Simulation summary

We ran HSE06 on Ti4Mo4C3N (I4mm) and found that its calculated band gap is 0.00 eV.

We ran HSE06 on LaPdIn2 (Cmcm) and found that its calculated band gap is 0.00 eV.

We ran GW (G₀W₀@HSE06) on ordered CdS0.5Se0.5 (P-4m2) and found that its calculated band gap is 2.00 eV.

When rhombohedral perovskite KNbO3 (uniaxially strained by +3% along [11-20]) is calculated with TASK, the calculated band gap is 3.09 eV.

When AuAlS2 (P3m1) (cell parameters taken from AgAlS2) is calculated with HSE12, the calculated band gap is 2.50 eV.

We ran LDA on PdSn2 (Fm-3m) (uniaxially strained by +3% along [001]) and found that its calculated band gap is 0.00 eV. As measured, unstrained PdSn2 (I41/acd) has a band gap of 0 eV (a metal, no gap).

When LaSc2Ni (P4/mmm) is calculated with HISS+SOC, the calculated band gap is 0.00 eV.

When In3GaN2As2 (Cm) is calculated with HSE12s, the calculated band gap is 0.00 eV.